* MgAl2O4 (Imma), +2.4% biaxial strain in the (010) plane: PET-OMat-S (machine-learned potential) (remark: without LO-TO splitting) highest phonon wavenumber at q = 0 (without LO–TO splitting) 712 cm^-1; vs experiment: unstrained MgAl2O4 (cubic spinel, Fd-3m): highest zone-centre phonon 782 cm⁻¹ (single crystal, Raman spectroscopy)
* rutile (TiO2), +3% biaxial strain in the (100) plane, other dimensions held: DFT-r2SCAN (remark: without LO-TO splitting) highest phonon wavenumber at q = 0 (without LO–TO splitting) 745 cm^-1; vs experiment: unstrained TiO2 (rutile, P42/mnm): highest zone-centre phonon 826 cm⁻¹ (Raman)
* LuYAl2O6 (P-3m1): MACE-MPA-0+D3(BJ) (machine-learned potential) (remark: without LO-TO splitting) highest phonon wavenumber at q = 0 (without LO–TO splitting) 839 cm^-1
* Ge2SiC (P-6m2), at 0.5 GPa: GFN1-xTB (tight binding) (remark: without LO-TO splitting) highest phonon wavenumber at q = 0 (without LO–TO splitting) 554 cm^-1
* Ti2NbVN4 (C2/m): MACE-MPA-0 (machine-learned potential) (remark: without LO-TO splitting) highest phonon wavenumber at q = 0 (without LO–TO splitting) 567 cm^-1
* omega-Ti, at 4 GPa: DFT-PBE (remark: without LO-TO splitting) highest phonon wavenumber at q = 0 (without LO–TO splitting) 227 cm^-1
* CuAu-ordered InGaP2 (P-4m2): DFT-PBE (remark: without LO-TO splitting) highest phonon wavenumber at q = 0 (without LO–TO splitting) 326 cm^-1; vs experiment: InGaP2 (alloy, F-43m): highest zone-centre phonon 372 cm⁻¹ (infrared transmission)
* D022 TaAl3 (I4/mmm), +2% uniaxial strain along [001], other dimensions held: PET-OMat-S (machine-learned potential) (remark: without LO-TO splitting) highest phonon wavenumber at q = 0 (without LO–TO splitting) 344 cm^-1